First-principles data

cubic zinc telluride
functional: BLYP
isotropic shear modulus: 21.1 GPa
aggregate Young's modulus: 52.8 GPa
isotropic Poisson's ratio: 0.254
single-crystal elastic constant C11: 54.9 GPa
single-crystal elastic constant C12: 26.2 GPa
single-crystal elastic constant C13: 26.2 GPa
lab value: shear modulus 23.4 GPa, Young's modulus 60 GPa (polycrystal, 298 K), Poisson's ratio 0.31, C11 71.34 GPa (cubic, single crystal, 298 K), C12 40.9 GPa (cubic)

γ-cuprous bromide (space group F-43m, cubic)
functional: vdW-DF3-opt2
a-axis length: 5.661 Å
lab value: a = 5.691 Å (zincblende)

cubic Ca4Al6WO16 (space group I-43m, cubic)
functional: HSEsol
theoretical E_gap: 5.53 eV

triclinic niobium pentabromide (space group P-1, triclinic)
functional: r2SCAN+rVV10
E_f: -1.01 eV per atom
lab value: NbBr5 (phase not stated): formation enthalpy -131.53 kcal/mol (298 K)

orthorhombic barium iodide
functional: GGA-PBE
a-axis length: 8.972 Å
length of lattice vector b: 5.429 Å
lattice parameter c: 10.841 Å
lab value: a = 8.922, b = 5.304, c = 10.695 Å (diffraction, on the paper's own axes)

rock-salt barium monoxide
functional: revTPSS
remark: without LO-TO splitting
highest optical phonon frequency at Γ: 91 1/cm
lab value: highest zone-centre phonon 146 cm⁻¹ (infrared TO mode)

barite (barium sulfate)
functional: PET-MAD (a learned potential that was trained on r2SCAN), at its own relaxed structure and not DFT's
V/N: 14.5 Å³ per atom
lab value: volume 14.46 Å³/atom (diffraction)

wurtzite magnesium telluride
functional: SCAN
theoretical Eg^dir: 3.06 eV
lab value: band gap 3.49 eV (β, wurtzite, direct)

alpha-CdSO4 (space group Pmn21)
functional: revPBE
V/N: 13.8 Å³ per atom
lab value: volume 12.12 Å³/atom (diffraction)

chalcopyrite copper indium diselenide
functional: rev-vdW-DF2
V/N: 25.0 Å³ per atom
lab value: volume 24.26 Å³/atom (diffraction)

monoclinic zinc tungstate (space group P2/c, monoclinic), at the r²SCAN equilibrium geometry
functional: DD-r2SCANH with spin-orbit coupling
theoretical E_gap: 5.04 eV

rhombohedral Zn2In2S5 (space group R3m, rhombohedral)
functional: r2SCAN meta-GGA
cohesive energy: 3.28 eV per atom

theta-copper dialuminide (space group I4/mcm, tetragonal)
functional: optB86b-vdW
E_f: -0.16 eV per atom
lab value: formation enthalpy -40.2 kJ/mol (θ)

orthorhombic Bi6Cu3S10I (space group Pnma, orthorhombic)
functional: optB86b-vdW
E_f: -0.37 eV per atom

orthorhombic bismuth oxide iodate (space group Pca21, orthorhombic)
functional: rVV10
V/N: 15.4 Å³ per atom
lab value: volume 14.96 Å³/atom (296 K, diffraction)

chromium aluminum carbide MAX phase
functional: optB88-vdW
remark: in its own antiferromagnetic order
magnetization M: 0.00 μB per atom

Ag2WO4 (space group Pnn2)
functional: GGA-PBE
theoretical E_gap: 1.69 eV
lab value: optical gap 3.22 eV (at an unstated temperature, on a commercial sample)

orthorhombic holmium cobaltite (space group Pnma, orthorhombic)
functional: vdW-DF3-opt2
V/N: 10.1 Å³ per atom
lab value: volume 10.27 Å³/atom (diffraction)

h-holmium manganite
functional: revPBE
isotropic shear modulus: 69.1 GPa
aggregate Young's modulus: 179 GPa
isotropic Poisson's ratio: 0.293
single-crystal elastic constant C11: 200 GPa
single-crystal elastic constant C12: 91.5 GPa
single-crystal elastic constant C13: 113 GPa

Mg2Pb (space group Fm-3m)
functional: revTPSS
theoretical E_gap: 0.00 eV

ThRh3 (space group Pm-3m)
functional: LAK
a-axis length: 4.179 Å
lab value: a = 4.139 Å (Cu3Au type)

gahnite (zinc aluminate)
functional: revPBE
bulk modulus B0: 179 GPa
lab value: bulk modulus 202 GPa (normal spinel, powder)

D022 TaPd3 (space group I4/mmm, tetragonal)
functional: GGA-PBEsol
E_f: -0.53 eV per atom
lab value: formation enthalpy -144.4 kJ/mol (direct synthesis calorimetry at 1473 K)

orthorhombic Cs2HgSn3Se8 (space group P212121, orthorhombic)
functional: r2SCAN, corrected for spin-orbit coupling
theoretical Eg^dir: 1.50 eV
lab value: band gap 1.96 eV (orthorhombic)

Nb2CAs MAX phase (space group P63/mmc)
functional: r2SCAN meta-GGA
bulk modulus B0: 216 GPa
lab value: bulk modulus 224 GPa (MAX phase)

GdAl2 (space group Fd-3m)
functional: r2SCAN+rVV10
local spin moment on Gd: 7.34 μ_B

β-Ge3N4 (space group P63/m)
functional: HSEsol
a-axis length: 7.989 Å
lattice parameter c: 3.060 Å
lab value: a = 8.032 Å (powder diffraction)

Ruddlesden-Popper Ba3Zr2S7 (space group P42/mnm, tetragonal), based on the r²SCAN-rVV10 crystal structure
functional: DD-r2SCANH with spin-orbit coupling
theoretical Eg^dir: 1.95 eV
lab value: band gap 1.28 eV (single crystal, 295 K, photoluminescence peak)

C15 ZrMo2
functional: revPBE
E_f: -0.14 eV per atom
lab value: formation enthalpy -17.4 kJ/mol (powder, high-temperature direct synthesis calorimetry)

CaC2-type cerium dicarbide
functional: GGA-PBE
V/N: 15.0 Å³ per atom
lab value: volume 16.21 Å³/atom (diffraction)

n = 2 Ruddlesden–Popper Sr3Ti2O7
functional: GGA-PBEsol
E_f: -3.21 eV per atom

c-zirconium(IV) nitride
functional: r2SCAN meta-GGA
V/N: 11.1 Å³ per atom
lab value: volume 10.94 Å³/atom (diffraction)